{"formula": "PbZrO3", "sg": "R-3", "xc": "PET-OMat-S (machine-learned potential)", "cell volume per atom [Å³/atom]": 18.2, "expt.": "PbZrO3 (Pbam): volume 14.25 Å³/atom (300 K, diffraction)"}
{"formula": "tetragonal Nb₁₂TiTa₂", "sg": "I4/m", "xc": "DFT-PBEsol", "cell volume per atom [Å³/atom]": 17.4}
{"formula": "CoNi5", "sg": "Cmmm", "xc": "SevenNet-l3i5 (machine-learned potential)", "cell volume per atom [Å³/atom]": 10.8}
{"formula": "Ba2IrO4", "sg": "I4/mmm", "case": "+1.6% biaxial strain in the (100) plane", "xc": "PET-MAD-S 1.6 (machine-learned potential)", "cell volume per atom [Å³/atom]": 15.6}
{"formula": "tetragonal Y₂O₂Te", "sg": "I4/mmm", "case": "+1% biaxial strain in the (110) plane", "xc": "DFT-PBEsol", "cell volume per atom [Å³/atom]": 18.9}
{"formula": "TaVNi8", "sg": "Pmmm", "xc": "DFT-PBEsol", "cell volume per atom [Å³/atom]": 11.3}
{"formula": "Fe2InSi", "sg": "P4/mmm", "case": "spins alternating (100) planes", "xc": "DFT-PBEsol", "cell volume per atom [Å³/atom]": 12.6}
{"formula": "FeB", "sg": "Pnma", "case": "spins alternating (010) planes", "xc": "DFT-PBEsol", "cell volume per atom [Å³/atom]": 7.7, "expt.": "FeB (Pnma): volume 8.23 Å³/atom (300 K, diffraction)"}
{"formula": "Au3PdSn3", "sg": "R-3", "xc": "DFT-HSE06", "cell volume per atom [Å³/atom]": 22.7}
{"formula": "triclinic GeSeTe", "sg": "P1", "xc": "r²SCAN+D3(BJ)", "cell volume per atom [Å³/atom]": 30.1}
{"formula": "C3H3IO2", "sg": "Cmce", "case": "at 0.5 GPa", "xc": "rVV10", "cell volume per atom [Å³/atom]": 12.7, "expt.": "C3H3IO2 (Cmce) at ambient pressure: volume 13.97 Å³/atom (213 K, diffraction)"}
{"formula": "tetragonal Al₄PdSc₂Ge₂", "sg": "I4/mmm", "xc": "DFT-PBEsol", "cell volume per atom [Å³/atom]": 17.6}
{"formula": "rhombohedral ordered Hf₀.₂Ti₀.₈C", "sg": "R3̄m", "case": "+3% uniaxial strain along [11-20]", "xc": "DFT-PBEsol", "cell volume per atom [Å³/atom]": 10.6}
{"formula": "tetragonal ordered TiCo₂Ga₀.₅Al₀.₅", "sg": "I4̄m2", "xc": "PET-OMat-S (machine-learned potential)", "cell volume per atom [Å³/atom]": 12.5}
{"formula": "tetragonal Ti₅Se₄", "sg": "I4/m", "case": "at 7.5 GPa", "xc": "DFT-r2SCAN", "cell volume per atom [Å³/atom]": 17.0}
{"formula": "SrZnTi2N4", "sg": "P4mm", "xc": "r²SCAN-L", "cell volume per atom [Å³/atom]": 13.5}
{"formula": "Bi4S3Te3", "sg": "Cm", "case": "+3% biaxial strain in the (0001) plane", "xc": "rev-vdW-DF2", "remark": "doubtful: it relaxed to a cell whose proportions differ from the given one's by over 8%", "cell volume per atom [Å³/atom]": 30.8}
{"formula": "rhombohedral Fe₁₇La₂", "sg": "R3̄m", "case": "-2% biaxial strain in the (0001) plane", "xc": "DFT-PBEsol", "cell volume per atom [Å³/atom]": 12.7}
{"formula": "C10H14MgN4O8", "sg": "P-1", "xc": "r²SCAN+D3(BJ)", "cell volume per atom [Å³/atom]": 9.1, "expt.": "volume 9.69 Å³/atom (293 K, diffraction)"}
{"formula": "tetragonal ordered BaSn₀.₅Ge₀.₅O₃", "sg": "P4/mmm", "case": "-1.2% biaxial strain in the (001) plane", "xc": "DFT-PBEsol", "cell volume per atom [Å³/atom]": 12.8}
{"formula": "tetragonal CuFr₂Cl₅", "sg": "P4/mmm", "case": "+0.75% biaxial strain in the (001) plane", "xc": "DFT-PBEsol", "cell volume per atom [Å³/atom]": 32.8}
{"formula": "tetragonal PdPt₂Fe₂Mn", "sg": "P4/mmm", "xc": "PET-OMat-S (machine-learned potential)", "cell volume per atom [Å³/atom]": 14.3}
{"formula": "rhombohedral VMgH₆", "sg": "R3̄m", "xc": "DFT-r2SCAN", "cell volume per atom [Å³/atom]": 7.3}
{"formula": "orthorhombic ordered Ga₀.₆Al₀.₄P₀.₈Sb₀.₂", "sg": "Imm2", "xc": "DFT-r2SCAN", "cell volume per atom [Å³/atom]": 21.9}
{"formula": "orthorhombic Nb₂Ti", "sg": "Cmcm", "case": "+1% biaxial strain in the (100) plane", "xc": "DFT-PBEsol", "cell volume per atom [Å³/atom]": 17.2}
{"formula": "tetragonal Al₂Ag₂Y", "sg": "I4/mmm", "xc": "GAM", "remark": "doubtful: it relaxed to a cell whose proportions differ from the given one's by over 8%", "cell volume per atom [Å³/atom]": 20.3}
{"formula": "orthorhombic ordered LaCo₂Mg₀.₅Zn₀.₅", "sg": "Amm2", "xc": "DFT-HSE06", "remark": "doubtful", "cell volume per atom [Å³/atom]": 21.8}
{"formula": "tetragonal InPd₄Mn₃", "sg": "I4/mmm", "case": "at 2 GPa", "xc": "DFT-r2SCAN", "remark": "not the ground state", "cell volume per atom [Å³/atom]": 15.4}
{"formula": "orthorhombic NbS₂", "sg": "Fmm2", "xc": "rev-vdW-DF2", "cell volume per atom [Å³/atom]": 19.4}
{"formula": "α-Ga₂O₃", "sg": "R3̄c", "case": "-1.2% biaxial strain in the (10-10) plane", "xc": "DFT-HSE06", "cell volume per atom [Å³/atom]": 9.5, "expt.": "unstrained Ga2O3 (C2/m): volume 10.44 Å³/atom (273 K, diffraction)"}
{"formula": "tetragonal ordered PbSe₀.₈Te₀.₂", "sg": "I4/m", "xc": "r²SCAN+rVV10", "cell volume per atom [Å³/atom]": 29.9}
{"formula": "Ru2NiAl3", "sg": "P4/mmm", "case": "+0.8% uniaxial strain along [001]", "xc": "DFT-PBEsol", "cell volume per atom [Å³/atom]": 12.8}